Calculated properties

Calculations on YGaAl$_2$O$_6$ in R32 (biaxial ε$_∥$ = +3%, (0001) plane) with HSE06@PBE yield a calculated E$_g$ (direct) of 3.754 eV.

With GW (G0W0 from PBE), we obtain for diamond (carbon) a calculated E$_g$ (direct) of 7.444 eV. As measured, it has a smallest direct gap of 7.3 eV (diamond).

With rVV10, we obtain for Pb2SSe in P4/nmm a calculated E$_g$ (direct) of 0.359 eV. In the lab, PbS0.5Se0.5 (alloy, Fm-3m) shows a band gap of 0.33 eV (300 K).

With HSE06, we obtain for zinc tin trioxide in R3m (biaxial ε$_∥$ = +1.2%, (0001) plane) a calculated E$_g$ (direct) of 1.312 eV. Experimentally, unstrained ZnSnO3 (R-3) has a band gap of 3.7 eV (powder, optical absorption).

With HSE06@PBE, we obtain for Ga2TeSe in R3m (+2% biaxial strain in the (0001) plane, other dimensions held) a calculated E$_g$ (direct) of 0.280 eV. As measured, GaTe0.5Se0.5 (alloy, monoclinic, C2/m) has a band gap of 1.8 eV (nanostructure, photoluminescence).

With HSE06, we obtain for YSc$_2$InN$_4$ in R-3m a calculated E$_g$ (direct) of 2.670 eV.

With HSE06, we obtain for stannite-type copper zinc tin selenide (biaxial ε$_∥$ = +1.6%, (001) plane) a calculated E$_g$ (direct) of 0.492 eV. Experiment gives unstrained Cu2ZnSnSe4 (tetragonal, I-4) a band gap of 1.0 eV.

With PBE, we obtain for Cs$_2$PtC$_2$ in P-3m1 (ε_[0001] = +3%, uniaxial) a calculated E$_g$ (direct) of 1.542 eV.

Calculations on rutile titania ([100] axis strained by +2%, remaining dimensions unchanged) with GW (G0W0 from PBEsol) yield a calculated E$_g$ (direct) of 3.354 eV. In experiments on unstrained TiO2 (rutile, P42/mnm), the smallest direct gap is 3.2 eV.

With r2SCAN+rVV10, we obtain for BiSb$_3$SeTe$_5$ in Cm (-3% biaxial (001) strain at constant perpendicular cell length) a calculated E$_g$ (direct) of 0.285 eV.

With revPBE, we obtain for Zn2PI in R3m (at 1.5 GPa) a calculated E$_g$ (direct) of 1.058 eV.

With GW (G0W0 from PBE), we obtain for GaSBr in Pmmn (ε_[010] = -1.2%, uniaxial) a calculated E$_g$ (direct) of 2.365 eV.

Calculations on GeSnS$_3$Se in P3m1 (biaxial ε$_∥$ = -1.5%, (0001) plane) with HSE06 yield a calculated E$_g$ (direct) of 1.299 eV.

Calculations on rocksalt calcium monotelluride in Fm-3m (ε_[001] = +2%, uniaxial) with GW (G0W0 from PBE) yield a calculated E$_g$ (direct) of 3.942 eV.

With PBE, we obtain for a free-standing 2D crystal of VReSe₄ (lattice parameters set to VReS₄ values) a calculated E$_g$ (direct) of 1.283 eV.

Calculations on Ge3Br2I4 in P-3m1 (-1% biaxial strain in the (0001) plane) with HSE06@PBE yield a calculated E$_g$ (direct) of 1.898 eV.

With GW (G0W0 from PBE), we obtain for In2Ga2P3As in Pm a calculated E$_g$ (direct) of 1.262 eV.

With HSEsol, we obtain for Sc$_3$InAl$_2$N$_6$ in P3m1 (external pressure of 6 GPa) a calculated E$_g$ (direct) of 2.439 eV.

Calculations on K$_2$SeO in P6$_3$mc ([0001] axis strained by +1.6%, remaining dimensions unchanged) with PBE0@PBE yield a calculated E$_g$ (direct) of 2.905 eV.

Calculations on MgZn$_4$O$_5$ in I-4m2 with HSE06 yield a calculated E$_g$ (direct) of 2.774 eV. Experimentally, Zn0.8Mg0.2O (alloy, Fm-3m) has a smallest direct gap of 4.73 eV (film, abstract says band gap).

With B3LYP, we obtain for ReO3-type tungstic oxide (ε_[110] = -1%, uniaxial) a calculated E$_g$ (direct) of 3.044 eV. Experimentally, unstrained WO3 (P21/c) has a smallest direct gap of 3.5 eV (direct optical gap, photoelectrochemical).

Calculations on Mg3CdTe4 in P-43m with PBEsol yield a calculated E$_g$ (direct) of 1.622 eV. Measurements on Mg3CdTe4 (alloy, F-43m) find a band gap of 2.8 eV (film).

Calculations on Zn$_2$SeTe in R3m with PBEsol+D3(BJ) yield a calculated E$_g$ (direct) of 0.606 eV. Experiment gives ZnSe0.5Te0.5 (alloy, F-43m) a band gap of 2.3 eV.

With PBEsol, we obtain for TaNbO5 in P2/m (-1.2% biaxial strain in the (001) plane) a calculated E$_g$ (direct) of 2.737 eV.